Calculated properties

Q: What does LDA give for YRu3Si2 (P6/mmm) (-0.5% biaxial strain in the (11-20) plane)?
A: The volume is 15.4 Å³ per atom.

Q: What does PBE give for fluorite-type PtGa2 (Fm-3m)?
A: The elastic constant C44 is 27.42 GPa, the Poisson's ratio (Hill average) is 0.407, the longitudinal speed of sound in a polycrystal is 3.720 km/s, the transverse speed of sound in a polycrystal is 1.473 km/s and the elastic Debye temperature is 189.4 K.

Task: estimate the PBEsol result for Cr2MoO9 (Cmmm).
Answer: density 3.569 g/cm³, mean distance to the nearest neighbour 1.807 Å, lattice constant a 6.970 Å, lattice constant b 12.51 Å, lattice constant c 3.671 Å and mean distance from the Cr site to its 6 nearest neighbours 1.807 Å

Experimentally, HMnO2 (Pnma) has a density of 4.2 g/cm³ (groutite, given as specific gravity) and a = 10.667, b = 2.871, c = 4.554 Å (groutite (diaspore type), 298 K, Pnma setting, diffraction, on the paper's own axes).
Task: estimate the PBEsol result for groutite (HMnO2) (starting space group: Pmc21) (remark: not the ground state).
Answer: density 4.244 g/cm³, mean distance to the nearest neighbour 1.376 Å, lattice constant a 10.56 Å, lattice constant b 2.882 Å, lattice constant c 4.524 Å and shortest distance from Mn to another atom 1.907 Å

Task: estimate the PBEsol result for NaAsSeTe (R3m) (in the unit cell of NaSbSeTe) (remark: without LO-TO splitting).
Answer: highest zone-center phonon frequency 182 cm⁻¹

Q: What does PBE give for a sheet of MoS2 (+0.8% uniaxial strain in its plane, at right angles to a shortest lattice vector)?
A: The calculated band gap is 1.58 eV.

Task: estimate the vdW-DF-cx result for Mg2Cd3Hg3S8 (P222).
Answer: volume 25.0 Å³ per atom

Experimentally, SiC (P3m1) at ambient pressure has a volume of 10.35 Å³/atom (diffraction).
Q: What does PBEsol give for SiC (R3m) (under an applied pressure of 6 GPa)?
A: The volume is 10.1 Å³ per atom.

Q: What does HSE06@PBE give for NaCs5Se3 (P-62m)?
A: The calculated band gap is 2.07 eV.

Q: What does MACE-MPA-0 (machine-learned potential) give for ordered Hf0.5Zr0.5O2 (Cmmm)?
A: The volume is 13.0 Å³ per atom.

Task: estimate the optB88-vdW result for CdSiN2 (P3m1).
Answer: volume 12.5 Å³ per atom

Task: estimate the r2SCAN result for Sn4Mg7Ca (P-43m) (remark: doubtful: it includes the strain energy of another functional's geometry).
Answer: formation energy -0.29 eV per atom

Q: What does PET-OMat-S (machine-learned potential) give for HfGe2Si3N8 (Cm)?
A: The volume is 9.9 Å³ per atom.

Q: What does SevenNet-0 (machine-learned potential) give for MoVN2 (R-3m)?
A: The elastic constant C11 is 384.7 GPa, the elastic constant C12 is 338.6 GPa, the elastic constant C13 is 352.9 GPa, the elastic constant C33 is 365.1 GPa and the elastic constant C44 is 71.00 GPa.

Q: What does PBEsol give for Sr2HfTiO6 (Fm-3m) (+2% biaxial strain in the (001) plane)?
A: The density is 6.279 g/cm³, the mean distance to the nearest neighbour is 2.145 Å, the shortest distance from Sr to its first shell of neighbours is 2.842 Å, the longest distance from Sr to its first shell of neighbours is 2.883 Å and the strain normal to the (001) plane is -0.962 %.

Q: What does GFN1-xTB (tight binding) give for a 2D form of ordered MoS1.5Te0.25Se0.25 (biaxial strain ε_∥ = +3%)?
A: The energy relative to the unstrained cell is 16.17 meV/atom and the mean in-plane stress, positive in tension is 2.622 N/m.